Simulation summary

Calculations on Cu₃Ge (copper germanide) (Pm3̄m) with DFT-PBEsol yield a DOS near EF (about ±0.2 eV) of 0.319 states/eV per atom, a mean magnitude of the group velocity on the Fermi surface of 9.690 10⁵ m/s, an unscreened plasma energy averaged over polarisation directions of 8.331 eV and a ρ × λ (directional average) of 7.327 10⁻¹⁶ Ω m².
With HSE06+D3(BJ), we obtain for KSnFI₂ (P2₁/m) a cell volume per atom of 30 A^3/atom.
With DFT-r2SCAN, we obtain for ScLaAl₂Si₂ (P3̄m1) a cell volume per atom of 20 A^3/atom.
Calculations on CaClI (C2/m) (under 2 GPa pressure) with PBE0 yield a calculated smallest direct gap of 6.128 eV.
Calculations on Sr₄GeS₅ (I4) (under 2 GPa pressure) with DFT-PBEsol yield a lowest zone-centre optic mode frequency (negative when imaginary) of 58.65 cm-1.
With DFT-r2SCAN, we obtain for Ba4SrTe5 (R-3m) (+3.6% uniaxial strain along [0001], other dimensions held) (remark: without LO-TO splitting) a highest-frequency Γ mode without LO–TO splitting of 141 cm-1.
Calculations on Li₂Nb₂Se₃S (P3m1) with MACE-MPA-0 (machine-learned potential) yield an incompressibility of 69 GPa.
Calculations on LaTiNi2Zn (I-4m2) with DFT-HSE06 yield a DOS near EF (about ±0.2 eV) of 0.813 states/eV per atom.
Calculations on TaV₂Mo₅ (I4/mmm) with DFT-r2SCAN yield a DOS near EF (about ±0.2 eV) of 0.508 states/eV per atom.
Calculations on Zr₂VB₄ (Immm) (+1.2% isotropic strain within the (001) plane) with DFT-PBEsol yield a cell volume per atom of 11 A^3/atom.
With MVS, we obtain for Sr₃PtO₄ (I4/mmm) (remark: doubtful) a directionally averaged hole effective mass (harmonic mean) of 2.316 m_e.
Calculations on Hf₃S₄Se₂ (Cm) with r2SCAN+D3(BJ) yield a formation energy per atom of -1.8 eV atom⁻¹.
With DFT-PBEsol, we obtain for Cu₄ZnAl (C2/m) (-0.75% isotropic strain within the (100) plane) a DOS near EF (about ±0.2 eV) of 0.272 states/eV per atom, an elastic strain energy of 1.018 meV atom⁻¹ and an average in-plane normal stress (+ tensile, − compressive) of -1.643 GPa.
Calculations on L10 iron platinum (P4/mmm) with DFT-r2SCAN yield an a of 2.730 Å, a cell length c of 3.734 Å, a mass per unit volume of 14.97 g/cm3, an avg. NN distance rNN of 2.686 Å, a shortest center-to-vertex distance in the Fe coordination polyhedron of 2.686 Å and a distance from Fe to its farthest first-shell neighbor of 2.730 Å. As measured, FePt (P4/mmm) has a = 2.724, c = 3.72 Å (X-ray diffraction). As measured, FePt (tetraferroplatinum, tetragonal, P4/mmm) has a density of 15.16 g/cm³.
With DFT-PBEsol, we obtain for RbBiSeTe (R3m) a Hill-averaged shear modulus GH of 16.96 GPa, a Young's modulus (Voigt–Reuss–Hill average) of 42.97 GPa, a single-crystal elastic constant C11 of 56.12 GPa, a single-crystal elastic constant C12 of 16.01 GPa and a single-crystal elastic constant C13 of 20.80 GPa.
With DFT-r2SCAN, we obtain for Sc2S (P-3m1) (+2.4% uniaxial strain along [1-100]) a mean lateral strain ε_lat of -0.588 %.
Calculations on TlNbOBr₄ (C2) (under 1 GPa pressure) with DFT-HSE06 yield a calculated bandgap energy of 1.7 eV.
Calculations on ZrNbAs (I4/mmm) (-0.8% biaxial strain in the (001) plane) with HISS (remark: doubtful) yield an elastic strain energy of 2.679 meV atom⁻¹.
With vdW-DF-C09, we obtain for VIr2Zn (P4/mmm) (+2% biaxial strain in the (001) plane) a DOS near EF (about ±0.2 eV) of 0.801 states/eV per atom and a mean magnitude of the group velocity on the Fermi surface of 4.481 10⁵ m/s.
With DFT (LDA), we obtain for LiScPtSn (F-43m) (+3% biaxial strain in the (001) plane) an elastic strain energy of 13.92 meV atom⁻¹ and an average in-plane normal stress (+ tensile, − compressive) of 4.546 GPa.
With DFT-HSE06, we obtain for K₄SeSO₆ (P3m1) a calculated smallest direct gap of 5.854 eV.
With r2SCAN+SOC, we obtain for BaCaAg₂As₂ (P3̄m1) a cell volume per atom of 25 A^3/atom.
With HSEsol, we obtain for Rh₂NiAl₃ (P4/mmm) a calculated bandgap energy of 0.0 eV.
Calculations on TaNbCu₃Ag₃ (P4mm) with DFT-PBEsol yield a formation energy per atom of 0.2 eV atom⁻¹.
Calculations on Sb₂O₃ (antimony trioxide) (P31c) with DFT-r2SCAN (remark: doubtful) yield a lowest zone-centre optic mode frequency (negative when imaginary) of 48.65 cm-1.
With HISS, we obtain for WMnAl (I4mm) (keeping the CrMnAl lattice) a calculated bandgap energy of 0.0 eV.
Calculations on B3 zinc oxide (under uniaxial strain of -2.4% in the [001] direction) with DFT-r2SCAN yield an elastic strain energy of 1.129 meV atom⁻¹ and a tension-positive uniaxial stress of -1.215 GPa.
With rVV10, we obtain for Ti4Se5Te3 (P3m1) (on the lattice of Mo4Se5Te3) a DOS near EF (about ±0.4 eV) of 0.764 states/eV per atom.
Calculations on SnPtO₄ (P2/m) with LAK (remark: doubtful: it includes the strain energy of another functional's geometry) yield a formation energy per atom of -1.4 eV atom⁻¹.
Calculations on BaZrP2O8 (P-3m1) with DFT-HSE06 yield a calculated bandgap energy of 5.8 eV.
With DFT-r2SCAN, we obtain for GaAl₃N₄ (R3̄m) a calculated smallest direct gap of 4.634 eV. Experiment gives Al0.75Ga0.25N (alloy, wurtzite, P63mc) a band gap of 5.25 eV (film, 300 K, deep-UV photoluminescence).
Calculations on GeSe (I4/m) with r2SCAN+rVV10 yield a mass per unit volume of 4.504 g/cm3, an avg. NN distance rNN of 2.521 Å, an a of 11.08 Å, a cell length c of 3.644 Å and an average of the 3 shortest interatomic distances from the Se site of 2.562 Å. Measurements on GeSe (orthorhombic, Pnma) find a density of 5.52 g/cm³.